crystal & symmetry & system & method & result & experiment \\
\hline
2H-SiC & - & Sb$_\text{Si}$, 1 in 18 & r²SCAN & lattice constant a 3.109 Å; c-axis lattice parameter 5.076 Å; average bond length at the dopant site (4 nearest neighbors) 2.092 Å; relative change in mean atomic volume 2.845 % & - \\
AgAuF4 & I4/mcm & O substituting for F, 6.25% O & DFT-LDA & lattice constant a 5.510 Å; c-axis lattice parameter 10.47 Å; average nearest-neighbor distance at the doped site 1.922 Å; relative change in mean atomic volume -1.629 % & - \\
FeCo$_2$Ni & P4/mmm, no. 123 & Al$_\text{Fe}$, 25% Al & GGA-PBEsol & lattice constant a 3.471 Å; c-axis lattice parameter 3.523 Å; average bond length at the dopant site (12 nearest neighbors) 2.487 Å; relative change in mean atomic volume 0.427 % & - \\
Ag2InGaTe4 & I-4 & - & r²SCAN & lattice constant a 6.437 Å; c-axis lattice parameter 12.50 Å & - \\
Cu$_3$Al & P4/mmm, no. 123 & - & GGA-PBEsol & lattice constant a 3.629 Å; c-axis lattice parameter 3.649 Å & - \\
ZrSiC$_2$ & P3m1, no. 156 & La$_\text{Zr}$ (site 1 of 2), 1 in 8 & GGA-PBE & lattice constant a 3.355 Å; c-axis lattice parameter 11.31 Å; average bond length at the dopant site (4 nearest neighbors) 2.363 Å; relative change in mean atomic volume 2.321 % & - \\
Fe$_2$CoNi & P4/mmm, no. 123 & - & DFT-LDA & lattice constant a 2.855 Å; c-axis lattice parameter 5.194 Å & - \\
MnPdNi$_6$ & P4/mmm, no. 123 & Zn$_\text{Ni}$ (next to 4 Mn and 8 Ni), 16.7% Zn & GGA-PBEsol & lattice constant a 3.613 Å; c-axis lattice parameter 7.013 Å; average bond length at the dopant site (12 nearest neighbors) 2.513 Å; relative change in mean atomic volume 2.453 % & - \\
La2ScTl9 & P-3m1 & - & GGA-PBEsol & lattice constant a 6.725 Å; c-axis lattice parameter 8.100 Å; density 11.31 g cm⁻³; mean NN distance 3.260 Å; average nearest-neighbor distance around La (CN = 12) 3.371 Å & - \\
SrCa$_2$F$_6$ & Immm, no. 71 & - & GGA-PBE & lattice constant a 3.986 Å; cell parameter along the b axis 5.637 Å; c-axis lattice parameter 11.90 Å; density 3.500 g cm⁻³; mean NN distance 2.404 Å; shortest interatomic distance 2.389 Å & - \\
MgAl$_2$O$_4$ & R3m, no. 160 & - & GGA-PBEsol & lattice constant a 5.704 Å; c-axis lattice parameter 14.09 Å & - \\
Mo$_2$SSe$_3$ & P3m1, no. 156 & - & r2SCAN+D3(BJ) & lattice constant a 3.268 Å; c-axis lattice parameter 12.85 Å & - \\
WSiC$_2$ & R3m, no. 160 & In$_\text{Si}$, 1 in 7 & GGA-PBEsol & lattice constant a 3.142 Å; c-axis lattice parameter 16.69 Å; average bond length at the dopant site (4 nearest neighbors) 2.195 Å; relative change in mean atomic volume 3.071 % & - \\
Fe$_5$Co & Cmmm, no. 65 & - & GGA-PBE & lattice constant a 2.833 Å; cell parameter along the b axis 4.019 Å; c-axis lattice parameter 12.06 Å; density 8.176 g cm⁻³; mean NN distance 2.456 Å; shortest interatomic distance 2.452 Å & - \\
HfZr3O8 & Pmm2 & - & r²SCAN & lattice constant a 3.593 Å; cell parameter along the b axis 7.184 Å; c-axis lattice parameter 5.213 Å & - \\
tetragonal spinel LiZnNbO$_4$ & - & - & GGA-PBEsol & lattice constant a 6.064 Å; c-axis lattice parameter 8.348 Å & a = 6.08, c = 8.399 Å (diffraction) \\
β-GaSe & - & - & PBE+D3(BJ) & lattice constant a 3.777 Å; c-axis lattice parameter 15.96 Å; density 5.009 g cm⁻³; mean NN distance 2.467 Å; average spacing between neighboring layers 7.981 Å & a = 3.742 Å (β (GaS type), β assignment uncertain), density 5.03 g/cm³ (hexagonal) \\
wurtzite BN & - & Al$_\text{B}$, 1 in 24 & GGA-PBE & lattice constant a 2.580 Å; c-axis lattice parameter 4.258 Å; average bond length at the dopant site (4 nearest neighbors) 1.781 Å; relative change in mean atomic volume 2.993 % & - \\
Mo$_3$Si & Fm$\bar{3}$m, no. 225 & Al$_\text{Si}$, 1 in 8 & r²SCAN & lattice constant a 6.189 Å; average bond length at the dopant site (8 nearest neighbors) 2.703 Å; relative change in mean atomic volume 0.562 % & - \\
hexagonal diamond Si & - & - & GGA-PBE & lattice constant a 3.850 Å; c-axis lattice parameter 6.363 Å; density 2.283 g cm⁻³; mean NN distance 2.363 Å; minimum pair distance r$_{min}$ (H atoms omitted) 2.363 Å & a = 3.8, c = 6.28 Å (Si(IV), hexagonal hP4, 293 K, metastable phase); Si (Fd-3m): density 2.3 g/cm³ (298 K, rounded value) \\
diamond-cubic Ge & - & - & GGA-PBE & lattice constant a 5.760 Å; density 5.049 g cm⁻³; mean NN distance 2.494 Å; minimum pair distance r$_{min}$ (H atoms omitted) 2.494 Å & a = 5.66 Å (diamond), density 5.36 g/cm³ (diamond, 293 K) \\
TiMoN & C2/c, no. 15 & - & GGA-PBEsol & lattice constant a 5.931 Å; cell parameter along the b axis 8.044 Å; c-axis lattice parameter 4.137 Å & - \\
NiBi2 & C2/m & - & GGA-PBE & lattice constant a 13.04 Å; cell parameter along the b axis 4.098 Å; c-axis lattice parameter 5.554 Å; density 10.86 g cm⁻³; mean NN distance 2.713 Å; β (conventional cell) 100.7 deg & - \\
Al2PAs & P-4m2 & - & GGA-PBE & lattice constant a 3.974 Å; c-axis lattice parameter 11.22 Å & - \\
HgReO$_3$ & Pm$\bar{3}$m, no. 221 & In$_\text{Re}$, 1 in 8 & r²SCAN & lattice constant a 3.942 Å; average bond length at the dopant site (6 nearest neighbors) 2.093 Å; relative change in mean atomic volume 2.193 % & - \\
TaNbN2 & Pmm2 & C substituting for N (next to 4 Nb and 2 Ta), 1 in 16 & GGA-PBEsol & lattice constant a 2.862 Å; cell parameter along the b axis 2.935 Å; c-axis lattice parameter 5.087 Å; average bond length at the dopant site (6 nearest neighbors) 2.215 Å; relative change in mean atomic volume 0.268 % & - \\
InPbTe2 & R-3m & Sn substituting for In, 1 in 7 & GGA-PBE & lattice constant a 4.525 Å; c-axis lattice parameter 22.59 Å; average bond length at the dopant site (6 nearest neighbors) 3.190 Å; relative change in mean atomic volume 0.491 % & - \\
YSc$_4$N$_5$ & I4/m, no. 87 & - & GGA-PBEsol & lattice constant a 7.189 Å; c-axis lattice parameter 4.566 Å & - \\
HfZrSe$_4$ & C2/m, no. 12 & - & PBE+D3(BJ) & lattice constant a 13.71 Å; cell parameter along the b axis 3.729 Å; c-axis lattice parameter 6.447 Å; density 6.685 g cm⁻³; mean NN distance 2.671 Å; β (conventional cell) 118.0 deg & - \\
W3MoTe8 & Pm & - & PBE+D3(BJ) & lattice constant a 6.274 Å; cell parameter along the b axis 3.483 Å; c-axis lattice parameter 13.55 Å & - \\
CaMg$_7$Si$_4$ & P$\bar{4}$3m, no. 215 & Bi$_\text{Mg}$ (site 1 of 3), 1 in 14 & GGA-PBE & lattice constant a 6.520 Å; average bond length at the dopant site (4 nearest neighbors) 2.878 Å; relative change in mean atomic volume 2.514 % & - \\
K$_2$ClBr & R$\bar{3}$m, no. 166 & - & r²SCAN & lattice constant a 4.557 Å; c-axis lattice parameter 22.36 Å & - \\